First-principles data

- monoclinic AsSF [P21]: LDA m_e* 0.47 m0
- tetragonal Ag3InAl2Se6 [I-42d]: PBEsol m_e* 0.09 m0
- C24H16 [P21], at 8 GPa: r²SCAN+D3(BJ) (remark: doubtful: the cell isn't fully relaxed) m_e* 0.92 m0
- tetragonal KLiWO4 [I-4]: PBEsol m_e* 0.80 m0
- tetragonal FrRb2VTe4 [I-42m]: LAK m_e* 0.99 m0
- C8H6Se2 [P21/c]: r²SCAN+D3(BJ) (remark: doubtful: two programs disagree under rVV10) m_e* 2.25 m0
- monoclinic C5H8N4O4 [Cc], at a pressure of 4 GPa: r²SCAN+D4 m_e* 3.31 m0
- orthorhombic Ag2HgSiS4 [Pmn21]: PBEsol m_e* 0.15 m0
- triclinic CaS2O7 [P-1]: PBEsol m_e* 0.69 m0
- wurtzite ZnSe: optB88-vdW m_e* 0.09 m0; vs observed: ZnSe (F-43m): electron mass = 0.13 m_e
- monoclinic HgClI [P21/m]: r²SCAN-L m_e* 0.38 m0
- Rb2PuCl6 [P-3m1]: PBEsol+SOC (remark: doubtful: the gap is so narrow that the bands may be inverted) m_e* 5.25 m0
- monoclinic C7H6Cl4N2O2 [Cc], at a pressure of 4 GPa: r²SCAN+D3(BJ) m_e* 2.36 m0
- Al7PAs2Sb4 [R3m], at 6 GPa: r²SCAN+D4 m_e* 0.34 m0
- 1T-SnSe2 [P-3m1]: rev-vdW-DF2 m_e* 0.26 m0; vs observed: electron mass = 0.4 m_e (trigonal)
- Ruddlesden–Popper Li2SrNb2O7 [I4/mmm]: TASK m_e* 0.47 m0
- hexagonal LaSH [P-6m2], at a pressure of 3 GPa: PBEsol+D3(BJ) m_e* 0.36 m0
- monoclinic KAgHgS2 [C2/m]: r²SCAN m_e* 0.22 m0
- cubic Ne [Im-3m]: r²SCAN+D3(BJ) m_e* 0.76 m0; vs observed: Ne (solid, Fm-3m): electron mass = 0.5 m_e (from Wannier series of CH3I impurity, impurity exciton spectra)
- orthorhombic AgC2N3 [Cmcm], ε_[001] = -1%, uniaxial: PBEsol m_e* 0.40 m0
- monoclinic C7H8S [P21], under biaxial strain of +2.4% in the (010) plane: r²SCAN+D4 m_e* 1.41 m0
- tetragonal KLiZnTe2 [I-4m2]: HSE06 m_e* 0.19 m0
- Ga7AlS8 [P3m1], +2% biaxial strain in the (0001) plane: PBEsol+D3(BJ) (remark: doubtful) m_e* 0.22 m0
- tetragonal CaC2 [I4/mmm], under biaxial strain of +4.5% in the (001) plane, other dimensions fixed: AM05 m_e* 0.47 m0